Computed values

Tb$_{3}$NS$_{3}$ (space group Pnma, No. 62) | r2SCAN+rVV10 | density 6.65 g/cm³ | energy above competing phases -1 meV/atom
LaRh$_{2}$Sn (space group P6$_{3}$/mmc, No. 194) | r²SCAN | calculated band gap 0.0 eV
ZrRuSi (space group P-62m), (20-21) surface | r²SCAN | surface energy 2.2 J/m²
Nb$_{2}$Be$_{17}$ (21$\bar{3}$1) (space group R$\bar{3}$m, No. 166) | r²SCAN | surface energy 2.8 J/m²
KLuZnSe$_{3}$ (space group Cmcm, No. 63) | an estimate of Ce³⁺'s light (r2SCAN+U ΔSCF and a learned potential's force constants, scaled to measurement) | estimated energy of Ce³⁺'s 5d-4f emission 2.66 eV
Ge$_{2}$Te$_{3}$ (space group P$\bar{3}$1m, No. 162), temperature: 300 | Boltzmann equation in r2SCAN+rVV10 | mean width of the phonons, as a share of their frequency, at 300 K by the Boltzmann equation in r2SCAN 2.57 % | share of the lattice thermal conductivity that is tunnelling between modes at 300 K by the Boltzmann equation in r2SCAN 6.20 %
Ti$_{7}$NbN$_{8}$ (100) (space group Fm$\bar{3}$m, No. 225), slab: large | r²SCAN | adsorption energy of OH by r2SCAN -1.27 eV
L21 Co$_{2}$VGa | r²SCAN | volume 12 Å³ per atom [measured: volume 12.08 Å³/atom (diffraction)]
AgGa(SO$_{4}$)$_{2}$ (space group C2/m, No. 12) | r2SCANh | volume 12 Å³ per atom
silver gallium ditelluride (113) (space group P$\bar{4}$m2, No. 115) | r2SCAN+rVV10 (remark: perhaps lowered by a distortion) | surface energy 0.4 J/m²
YBi15O24 (space group Pm), (010) surface | r2SCAN+rVV10 | surface energy 0.6 J/m²
Sc$_{5}$Si$_{6}$ (space group Cmmm, No. 65) | r²SCAN | elongation of the equilibrium shape 1.1 | flatness of the equilibrium shape 1.02 | share of the equilibrium shape on its main form of face 43 % | mean surface energy of the equilibrium shape 1.194 J/m² | formation energy of a 5 nm particle -0.586 eV per atom | sphericity of the equilibrium shape 0.91
RuCuBe$_{2}$ (311) (space group P4/mmm, No. 123) | r²SCAN | work function 4.7 eV
BiGaS$_{3}$ (space group P2$_{1}$/c, No. 14) | r2SCAN+rVV10 | shear modulus 10 GPa | Young's modulus 28 GPa
ordered Mg$_{0.25}$Zn$_{0.75}$S (space group I$\bar{4}$2m, No. 121) | r²SCAN | density 3.56 g/cm³ | energy above competing phases 17 meV/atom | cohesive energy 3.38 eV/atom
Ti$_{2}$VIn (space group Cmcm, No. 63) | r2SCAN+rVV10 | mean surface energy of the equilibrium shape 1.95 J/m² | share of the equilibrium shape on its main form of face 25 % | flatness of the equilibrium shape 1 | elongation of the equilibrium shape 1.07 | sphericity of the equilibrium shape 0.95 | formation energy of a 5 nm particle 0.094 eV per atom
Ti$_{2}$In$_{2}$N (space group R$\bar{3}$m, No. 166) | r²SCAN | density 6.92 g/cm³ | energy above competing phases 74 meV/atom | cohesive energy 4.69 eV/atom | states at Fermi level 0.57 per eV per atom
Na$_{3}$Ca$_{3}$AlSb$_{4}$ (21$\bar{3}$1) (space group P6$_{3}$mc, No. 186) | r2SCAN+rVV10 | surface energy 0.6 J/m²
Li3Mg5PbBi3 (space group R3m), neutral Mg vacancy, Mg-rich | r²SCAN | formation energy 1.1 eV
antiperovskite Ce$_{3}$AlN, neutral nitrogen vacancy (VN) | r²SCAN | change of the net moment by a vacancy 0.00 μB
CaWF$_{6}$ (space group R$\bar{3}$, No. 148) | r2SCAN+U (remark: the magnetic order is undecided) | net magnetic moment 0.2 μB per atom
NaAgO (space group I4/mmm) | HSE06 | calculated least direct gap 2.61 eV
inverse trirutile Cr2WO6 (space group P42/mnm) | HSE06 | calculated band gap 2.8 eV
Bi3Sb (space group R3m), (10-14) surface | r2SCAN+rVV10 | surface energy 0.4 J/m²